Computed values

crystal & space group & system & measured & functional & remark & result \\
\hline
trigonal Ga3Ni2 & P-3m1, trigonal & (0001) surface plane, slab thickness = 9.8 Å & - & PBE & - & DOS near EF (about ±0.2 eV) 0.387 states/eV per atom \\
LiBiO3 & R-3c & - & - & SevenNet-l3i5+D3(BJ) (machine-learned potential) & - & atomic volume 12.2 Å³ per atom \\
ZB gallium arsenide & - & - & band gap 1.43 eV (zincblende) & PBE+D3(BJ) & doubtful: the gap is so narrow that the bands may be crossed or inverted & calculated minimum direct band gap 0.077 eV \\
ScInN2 & P4/mmm & (110) surface, 4.6 Å film & - & PBEsol & - & electron affinity 3.83 eV \\
sulvanite-type Cu3TaS4 & P-43m & - & band gap 2.83 eV (powder, optical spectroscopy) & WC & - & calculated electronic band gap 1.89 eV \\
tetragonal Al4CuPt & P4/mmm, tetragonal & neutral Pt interstitial (Pt(i)), 24-site supercell, all Δμ = 0 relative to the elemental phases & - & r2SCAN+rVV10 & doubtful: it includes the strain energy of another functional's geometry & defect formation energy -2.44 eV \\
NaScSTe & R3m & - & - & PBE & - & Debye temperature ΘD from the average sound velocity 293.3 K \\
N3NbTa2 & - & thin film exposing the (10-10) face, roughly 14 angstroms thick, using the ordered phase's crystallographic axes, outermost nitrogen atoms replaced by phosphorus & - & PBEsol & - & DOS near EF (about ±0.2 eV) 0.351 states/eV per atom \\
rhombohedral BiSeTeTl & R3m, rhombohedral & - & - & LDA & - & atomic volume 29.9 Å³ per atom \\
hexagonal BaBiLi & P-6m2, hexagonal & (11-20) surface plane, slab thickness = 9.7 Å & - & PBE+rVV10L & - & electron affinity 2.75 eV \\
Li2AuP & P63/mmc & (0001) surface, 15.6 Å film & - & r2SCAN+SOC & - & surface energy σ 0.44 J/m2 \\
trigonal AlAsGaP & P3m1, trigonal & neutral As interstitial (As(i)), 36-site supercell, all Δμ = 0 relative to the elemental phases & - & PBEsol & doubtful & defect formation energy 2.77 eV \\
Pt2S2SeTe & P3m1 & Ga substituting for Pt (next to 3 S and 3 Te), 12.5% Ga & - & LDA & doubtful: the average over energy may be far from the value at the Fermi level itself, and can even change the other way & DOS near EF (about ±0.4 eV) 0.282 states/eV per atom \\
monoclinic C2GeSi2Sn & Cm, monoclinic & (010) surface plane, slab thickness = 6.9 Å & - & vdW-DF-C09 & - & valence band maximum below the vacuum level 4.77 eV \\
trigonal AlN2Ti & P3m1, trigonal & (11-20) surface plane, slab thickness = 6.3 Å & - & PBEsol & - & valence band maximum below the vacuum level 3.55 eV \\
tetragonal Cl4K2Mg & I4/mmm, tetragonal & (100) surface plane, slab thickness = 4.9 Å & - & HSE06@PBE & - & calculated minimum direct band gap 6.370 eV \\